Computed values

At the r²SCAN level, Al incorporated on the Ge sublattice (Al_Ge) (site 2 of 5) in ordered Ge0.9Si0.1 (I-4m2, #119) (1/27 substitution) shows a unit cell dimension a of 3.992 Å, a c-axis lattice parameter of 28.34 Å, an average distance from the impurity site to the 4 nearest atoms of 2.456 Å and a volumetric strain based on volume per atom of 0.393 %.
According to r²SCAN, Mg2SnSiO6 (R3) has a unit cell dimension a of 5.029 Å and a c-axis lattice parameter of 13.63 Å.
According to LDA, F incorporated on the N sublattice (F_N) in ordered Hf0.5Zr0.5N (P-6m2, #187) (1/18 substitution) has a unit cell dimension a of 3.128 Å, a c-axis lattice parameter of 5.402 Å, an average distance from the impurity site to the 6 nearest atoms of 2.350 Å and a volumetric strain based on volume per atom of 0.690 %.
According to PBEsol, Si incorporated on the Al sublattice (Si_Al) in aluminium phosphate (I-4, #82) (20% Si doping, -1.5% biaxial strain in the (001) plane) has a unit cell dimension a of 4.961 Å, a c-axis lattice parameter of 7.433 Å, an average distance from the impurity site to the 4 nearest atoms of 1.637 Å and a volumetric strain based on volume per atom of -0.335 %.
According to r2SCAN+D3(BJ), Sb incorporated on the Sn sublattice (Sb_Sn) in ZrSnS2Se2 (P3m1, #156) (1/4 substitution) has a unit cell dimension a of 3.739 Å, a c-axis lattice parameter of 12.11 Å, an average distance from the impurity site to the 6 nearest atoms of 2.691 Å and a volumetric strain based on volume per atom of 0.492 %.
According to PBEsol, TiGeSb (P4/nmm, #129) has a unit cell dimension a of 3.675 Å and a c-axis lattice parameter of 8.146 Å. Experimentally, it has a = 3.702, c = 8.214 Å (295 K, diffraction).
According to PBE, ordered Na0.5K0.5Cl (R-3m, #166) has a unit cell dimension a of 4.249 Å, a c-axis lattice parameter of 21.07 Å, a density of 2.011 g/cc, an average distance from each atom to its closest neighbor of 2.966 Å and a minimum atomic pair distance r_min of 2.911 Å. Measurements on Na0.5K0.5Cl (alloy, Fm-3m) find a density of 2.0368 g/cm³ (directly measured bulk density, includes Schottky defects).
At the PBEsol level, Ni incorporated on the Si sublattice (Ni_Si) (next to 2 Si and 4 Ti) in Ti3WSi8 (C2, #5) (1/24 substitution) shows a unit cell dimension a of 3.506 Å, a lattice parameter b of 13.24 Å, a c-axis lattice parameter of 7.121 Å, an average distance from the impurity site to the 6 nearest atoms of 2.477 Å and a volumetric strain based on volume per atom of -0.789 %.
At the PBE level, Zn incorporated on the Al sublattice (Zn_Al) in ordered In0.25Ga0.25Al0.5N (P-42m, #111) (dopant: Zn, 6.25%) shows a unit cell dimension a of 4.609 Å, a c-axis lattice parameter of 4.595 Å, an average distance from the impurity site to the 4 nearest atoms of 2.063 Å and a volumetric strain based on volume per atom of 0.508 %.
According to PBE, P incorporated on the N sublattice (P_N) in δ′-niobium mononitride (dopant: P, 12.5%) has a unit cell dimension a of 3.049 Å, a c-axis lattice parameter of 5.669 Å, an average distance from the impurity site to the 6 nearest atoms of 2.357 Å and a volumetric strain based on volume per atom of 6.442 %.
At the r²SCAN level, rutile iridium dioxide shows a unit cell dimension a of 4.507 Å and a c-axis lattice parameter of 3.178 Å. Experimentally, IrO2 (P42/mnm) has a = 4.49, c = 3.14 Å (rutile).
According to PBE+D3(BJ), Hf3S4Se2 (P-3m1, #164) has a unit cell dimension a of 3.638 Å and a c-axis lattice parameter of 17.60 Å.
According to PBEsol, Fe incorporated on the Ni sublattice (Fe_Ni) (site 3 of 3) in NiCu (P-6m2, #187) (dopant: Fe, 6.67%) has a unit cell dimension a of 2.474 Å, a c-axis lattice parameter of 20.51 Å and an average distance from the impurity site to the 12 nearest atoms of 2.497 Å.
According to PBEsol, Al incorporated on the Si sublattice (Al_Si) in TaGeSi (P3212, #153) (dopant: Al, 11.1%) has a unit cell dimension a of 4.855 Å, a c-axis lattice parameter of 6.674 Å, an average distance from the impurity site to the 10 nearest atoms of 2.749 Å and a volumetric strain based on volume per atom of 0.533 %.
At the PBE level, a two-dimensional structure of TaPtS4 shows a unit cell dimension a of 3.501 Å, an average distance from each atom to its closest neighbor of 2.437 Å, a vertical height h between the lowest and highest atoms of 2.830 Å, a mean nearest-neighbour (NN) distance of tantalum for a coordination number of 6 of 2.479 Å and a mean nearest-neighbour (NN) distance of platinum for a coordination number of 6 of 2.436 Å.
According to PBEsol, Mg2MnB6 (C2/m, #12) has a unit cell dimension a of 8.471 Å, a lattice parameter b of 3.013 Å, a c-axis lattice parameter of 6.177 Å, a density of 3.565 g/cc, an average distance from each atom to its closest neighbor of 1.941 Å and an interaxial angle β in the conventional cell of 95.68 deg.
According to PBE, ordered GaP0.75As0.25 (Cm, #8) has a unit cell dimension a of 13.04 Å, a lattice parameter b of 3.936 Å, a c-axis lattice parameter of 6.812 Å and an interaxial angle β in the conventional cell of 100.1 deg.
According to r²SCAN, In incorporated on the Mg sublattice (In_Mg) (site 3 of 4) in Ca2Mg4AsBi3 (P3m1, #156) (dopant: In, 25%) has a unit cell dimension a of 4.760 Å, a c-axis lattice parameter of 14.89 Å, an average distance from the impurity site to the 10 nearest atoms of 3.255 Å and a volumetric strain based on volume per atom of 3.228 %.
According to PBE, P incorporated on the O sublattice (P_O) (site 3 of 3) in TiSi2O6 (C2, #5) (1/24 substitution) has a unit cell dimension a of 9.549 Å, a lattice parameter b of 5.098 Å, a c-axis lattice parameter of 5.836 Å, an average distance from the impurity site to the 2 nearest atoms of 2.313 Å and a volumetric strain based on volume per atom of 2.952 %.
At the PBE level, Al3P2As (Cm) shows a unit cell dimension a of 20.51 Å, a lattice parameter b of 3.951 Å, a c-axis lattice parameter of 6.839 Å and an interaxial angle β in the conventional cell of 109.4 deg.
At the PBEsol level, Se incorporated on the Sb sublattice (Se_Sb) (next to 1 Ga and 3 In) in ordered In0.5Ga0.5Sb (Cm, #8) (+2% (11-20) biaxial strain ({110} of the parent cubic lattice), 1 out of 18 replaced) shows a unit cell dimension a of 7.889 Å, a lattice parameter b of 4.396 Å, a c-axis lattice parameter of 7.911 Å, an average distance from the impurity site to the 4 nearest atoms of 2.736 Å and a volumetric strain based on volume per atom of -0.297 %.
At the PBEsol level, Pb incorporated on the Ga sublattice (Pb_Ga) in Al2InGa3Sb6 (P31m, #157) (1/9 substitution) shows a unit cell dimension a of 7.631 Å, a c-axis lattice parameter of 7.217 Å, an average distance from the impurity site to the 4 nearest atoms of 2.926 Å and a volumetric strain based on volume per atom of 1.950 %.
At the PBE level, Cd4Zn2S5Se (P1, #1) shows a unit cell dimension a of 4.108 Å, a lattice parameter b of 6.732 Å and a c-axis lattice parameter of 10.90 Å.
According to PBEsol, matlockite (PbFCl) (P4/nmm) has a unit cell dimension a of 4.065 Å, a c-axis lattice parameter of 7.185 Å, a density of 7.318 g/cc, an average distance from each atom to its closest neighbor of 2.701 Å and a minimum atomic pair distance r_min of 2.522 Å. In the lab, PbFCl (P4/nmm) shows a = 4.1, c = 7.22 Å (matlockite, single crystal, X-ray rotation and Laue) and a density of 7.05 g/cm³ (tetragonal, 298 K).